With MACE-MPA-0+D3(BJ) (machine-learned potential), we obtain for BaSr2Hf3O9 (P4/mmm) an arithmetic mean of the Voigt and Reuss shear moduli of 101.2 GPa, an E_VRH of 252.7 GPa, an elastic stiffness c11 of 337.7 GPa, an elastic stiffness c12 of 84.25 GPa, an elastic stiffness c13 of 82.35 GPa and an elastic stiffness c33 of 336.8 GPa. Calculations on cobalt nickel silicide (Co₃NiSi₈) (#166) (-2% biaxial strain parallel to (10-10)) with GGA-PBE yield a mean density of states in a window of roughly ±0.4 eV centred on EF of 0.269 states/eV per atom, a strain-induced change in total energy of 9.720 meV per atom and an average in-plane normal stress (+ tensile, − compressive) of -6.186 GPa. With rev-vdW-DF2, we obtain for ordered NbS₁.₅Se₀.₅ (#156) an average volume per atom of 20.0 A^3/atom. Calculations on Cd₃SSeTe (#156) (under biaxial strain of +3% in the (0001) plane, other dimensions fixed) with PET-OMat-S (machine-learned potential) yield a strain-induced change in total energy of 15.56 meV per atom and an average in-plane normal stress (+ tensile, − compressive) of 2.541 GPa. Calculations on Gd₂CoGa₄Al₄ intermetallic (#123) ([110], [001] shear strain component = +3.6%) with MACE-MPA-0 (machine-learned potential) yield a strain-induced change in total energy of 4.475 meV per atom and a shear stress σs of 2.177 GPa. With GGA-PBE, we obtain for AuGeN (#186) a mean density of states in a window of roughly ±0.2 eV centred on EF of 0.197 states/eV per atom. Calculations on an atomically thin sheet of MoTiS₂Se₂ with GGA-PBEsol yield an average nearest-neighbor distance of 2.436 Å, a z_max − z_min of the atomic positions of 3.146 Å, a unit cell dimension a of 3.301 Å, a cell length b of 5.690 Å and an average Mo-site bond length (6 nearest neighbors) of 2.474 Å. Calculations on MgZn4S4Se (R3m) with r2SCAN+D4 yield a calculated band-gap energy of 2.26 eV. With PET-OMat-S (machine-learned potential), we obtain for AlIn₆Sb₅As₂ (#160) an average volume per atom of 33.6 A^3/atom. Calculations on gallium aluminum oxide (GaAlO₃) (#8) with r²SCAN (remark: doubtful: it includes the strain energy of another functional's geometry) yield a heat of formation of -2.72 eV atom⁻¹. With DFT-LDA, we obtain for Cu₂RhCoAl₄ intermetallic (#123) (remark: doubtful: it includes the strain energy of another functional's geometry) a heat of formation of -0.53 eV atom⁻¹. Calculations on HfSnS4 (Pmmn) with GGA-PBE yield an average volume per atom of 25.6 A^3/atom. Calculations on Na₂KBN₂ (#139) with HSE06@PBE yield a calculated direct band gap of 3.805 eV. With SevenNet-l3i5+D3(BJ) (machine-learned potential), we obtain for AsF₅ (#87) (P = 2 GPa) an average volume per atom of 12.3 A^3/atom. Measurements on AsF5 (P63/mmc) at ambient pressure find a volume of 15.42 Å³/atom (diffraction). Calculations on titanium tin selenide (TiSn₂Se₆) (#148) with rev-vdW-DF2 yield a heat of formation of -0.54 eV atom⁻¹. Calculations on TiNbMo2 (Imm2) with GGA-PBE yield a distance from Ti to its farthest first-shell neighbor of 3.192 Å. Calculations on lithium indium gallium oxide (Li₂InGaO₄) (#10) with GGA-PBEsol yield a lowest Γ-point phonon frequency excluding acoustic modes (imaginary reported as negative) of 38.56 cm⁻¹, a mean high-frequency relative permittivity of 3.986 and a directionally averaged long-wavelength refractive index of 1.996. Calculations on GaP (F-43m) (on the lattice of GaAs) with GGA-PBE yield a polycrystalline Poisson's ratio ν (Hill average) of 0.112, a longitudinal sound velocity vl (polycrystalline) of 5.264 km s⁻¹, a transverse acoustic velocity vT in polycrystalline form of 3.479 km s⁻¹ and a Debye temperature (elastic) of 394.8 K. Experiment gives unstrained GaP (F-43m) a longitudinal speed of sound of 6.32 km/s (298 K) and a transverse speed of sound of 3.75 km/s. Experiment gives unstrained GaP (zincblende, F-43m) a Poisson's ratio of 0.307 and a Debye temperature of 460 K (300 K). With r²SCAN, we obtain for Ni (Im-3m) (remark: doubtful: the cell is unstable against strain in DFT) an elastic stiffness c11 of 158.2 GPa, an elastic stiffness c12 of 240.2 GPa and an elastic stiffness c44 of 171.6 GPa. With r²SCAN, we obtain for TiMo intermetallic (#12) a unit cell dimension a of 9.253 Å, a cell length b of 2.645 Å, a lattice parameter c of 5.295 Å, a calculated density of 7.372 g/cc, an average nearest-neighbor distance of 2.602 Å and a conventional unit-cell parameter β of 91.31 degrees. With PBE+D3(BJ), we obtain for Te₃O₄ (#47) an average volume per atom of 21.6 A^3/atom. With r2SCAN+rVV10, we obtain for tetradymite-type Sb₂SeTe₂ (remark: doubtful: it includes the strain energy of another functional's geometry) a heat of formation of -0.19 eV atom⁻¹. Calculations on In2Al5P7 (I-4m2) with GGA-PBEsol yield a hole effective mass (harmonic mean over directions) of 0.313 m_e. With PBEsol+D3(BJ), we obtain for gallium aluminum nitride (Ga₅AlN₆) (#8) (+4.5% biaxial strain parallel to (100)) a calculated band-gap energy of 1.34 eV. Calculations on GeSi3O8 (Immm) with GGA-PBEsol yield a calculated direct band gap of 3.802 eV. With GGA-PBE, we obtain for lithium carbide (LiC) (#71) (+2% biaxial strain parallel to (001)) an effective mass of electrons of 0.62 m_e. With GGA-PBEsol, we obtain for Pb3CdSSe3 (R3m) (-2% biaxial strain in the (0001) plane) (remark: doubtful: the gap is so narrow that the bands may be inverted) an effective mass of electrons of 0.19 m_e. Calculations on ruthenium iridium oxide (RuIr₃O₈) (#148) (-0.8% biaxial strain parallel to (0001)) with GGA-PBE yield a strain-induced change in total energy of 2.376 meV per atom and an average in-plane normal stress (+ tensile, − compressive) of -4.625 GPa. With Vashishta (force field), we obtain for low cristobalite (SiO₂) (ε_[001] = -0.5%, uniaxial) an average volume per atom of 13.5 A^3/atom. Measurements on unstrained SiO2 (P41212) find a volume of 14.36 Å³/atom (301 K, diffraction). Calculations on beta-V₂Zn₂O₇ (#12) (ε_[100] = -3.6%, uniaxial) with r²SCAN yield a unit cell dimension a of 6.265 Å, a cell length b of 8.617 Å, a lattice parameter c of 5.006 Å, a calculated density of 4.345 g/cc, an average nearest-neighbor distance of 1.775 Å and a shortest bond length from V to its first coordination sphere of 1.705 Å. With PBEsol+D3, we obtain for ordered Mg₀.₅Zn₀.₅Se (#156) (ε_[0001] = +1.5%, uniaxial) an average volume per atom of 24.4 A^3/atom. Calculations on Nb2W2S7Se (Pm) (-3.6% uniaxial strain along [100], other dimensions held) with DFT-LDA (remark: doubtful) yield a mean density of states in a window of roughly ±0.4 eV centred on EF of 0.455 states/eV per atom.